Calculated properties

## cubic antiperovskite Ca3SnO
DFT-HSE06 results
density: 3.749 g/cm³
mean distance to the nearest neighbour: 2.617 Å
lattice constant a: 4.833 Å
mean distance from Sn to its 12 nearest neighbours: 3.418 Å
experiment: a = 4.83 Å (cubic antiperovskite)

## Au7 Cu2 in P-62m, neutral Cu vacancy (V_Cu), 27-atom supercell
HISS results
remark: doubtful
density of states within about 0.4 eV of the Fermi level: 0.249 states/eV per atom

## Cs2 F5 Mo1 in P4/mmm, neutral Cs interstitial (Cs_i), 32-atom supercell
DFT-PBEsol results
theoretical widest gap near the Fermi level: 1.601 eV
theoretical gap between filled and empty levels: 0.000 eV

## In2 N4 Sc1 Y1 in P2/m, Ti incorporated on the Sc sublattice (Ti_Sc), 1-in-4 replacement
DFT-PBEsol results
lattice constant a: 5.610 Å
lattice constant b: 3.319 Å
lattice constant c: 5.746 Å
mean distance from the doped site to its 6 nearest neighbours: 2.215 Å
change in volume per atom: -0.405 %

## Ba1 Bi1 O6 Rh1(11-20) surface in P312, 5.4 Å thick
BEEF-vdW results
theoretical band gap: 0.37 eV

## Co4 Ir1 Ru1(010) surface in Amm2, 6.5 Å thick
DFT-HSE06 results
remark: doubtful
work function: 4.25 eV

## Ge1 Si1 Ti1 Zr1(010) surface in Pm, 5.5 Å thick
DFT-r2SCAN results
remark: doubtful
density of states within about 0.2 eV of the Fermi level: 0.327 states/eV per atom

## Cu1 La2 Si2 in C2/m
DFT-PBEsol results
bulk modulus: 75 GPa

## O6 Rh2 Sr1 in P-31m
DFT-PBEsol results
remark: doubtful; without LO-TO splitting
highest zone-center phonon frequency: 617 cm⁻¹

## Ba3SiCl2 in Immm, Se substituting for Cl, 1 in 10
DFT-r2SCAN results
substitution energy: 0.22 eV

## Pb7S6Se in R-3, neutral Pb vacancy (next to 6 S), 28-atom cell
DFT-HSE06 results
theoretical widest gap near the Fermi level: 1.168 eV
theoretical gap between filled and empty levels: 0.000 eV

## C2 Ge2 Si3 Sn1 in P3m1, neutral Si vacancy (V_Si) (site 6 of 6), 48-atom supercell
DFT-HSE06 results
density of states within about 0.4 eV of the Fermi level: 0.094 states/eV per atom

## Co1 Ni1 Rh2 Sc4 in C2/m
BEEF-vdW results
density of states within about 0.4 eV of the Fermi level: 0.609 states/eV per atom

## Al1 Cu1 Pd2(100) surface in I4/mmm, 8.0 Å thick
MS0 results
remark: doubtful
density of states within about 0.2 eV of the Fermi level: 0.388 states/eV per atom

## Sn1 Ti1 V1(001) surface in I4/mmm, 7.1 Å thick
DFT-HSE06 results
work function: 4.30 eV

## USn3 in Pm-3m, (111) surface, 5.2 Å film
DFT-HSE06 results
remark: not the ground state
theoretical band gap: 0.00 eV
experiment: bulk USn3 (Pm-3m): band gap 0 eV (a metal, no gap)